DFT results

* tetragonal Ni$_{13}$Pd$_4$PtIn$_6$N$_4$ [P4/mmm]: r2SCAN atomic volume 12.5 Å³ per atom
* monoclinic metaarsenic acid [C2/c]: r2SCAN+D4 atomic volume 9.4 Å³ per atom
* tetragonal Na$_{10}$TaW$_2$SbS$_{16}$ [I$\bar{4}$]: HSE06 calculated bandgap energy 2.60 eV
* rhombohedral ordered AcTe$_{0.5}$Se$_{0.5}$ [R$\bar{3}$m]: r2SCAN+rVV10 atomic volume 34.1 Å³ per atom
* trigonal Cr$_3$SnC$_6$SbTe$_2$ [P3m1], neutral C vacancy: r2SCAN ΔM$_{tot}$ per vacancy 1.82 Bohr magnetons
* Mg3(BO3)2 [Pnnm]: r2SCAN+rVV10 atomic volume 9.2 Å³ per atom; vs experimental value: volume 9.29 Å³/atom (diffraction)
* rhombohedral Li$_6$Mg$_5$Ni$_{14}$Cu$_4$Bi$_{16}$ [R$\bar{3}$m]: r2SCAN net spin moment 0.00 μB/atom
* orthorhombic RaNi$_2$B$_2$ [Cmcm]: r2SCAN net spin moment 0.00 μB/atom
* tetragonal CuBe$_2$InTe$_4$ [I$\bar{4}$], H interstitial: the study of a defect (r2SCAN+rVV10, against HSE06's band edges) ΔH$_f$ of the defect at E$_F$ = E$_{VBM}$ + E$_g$/2 in its most favorable growth limit 2.01 eV
* pyrite-type SnN$_2$: r2SCAN K$_0$ 211 GPa; vs experimental value: bulk modulus 219 GPa
* monoclinic SrYO [C2/m]: r2SCAN+rVV10 calculated bandgap energy 0.00 eV
* monoclinic aluminium tantalate [C2/m]: r2SCAN (remark: without LO-TO splitting) top zone-centre optical mode 948 cm-1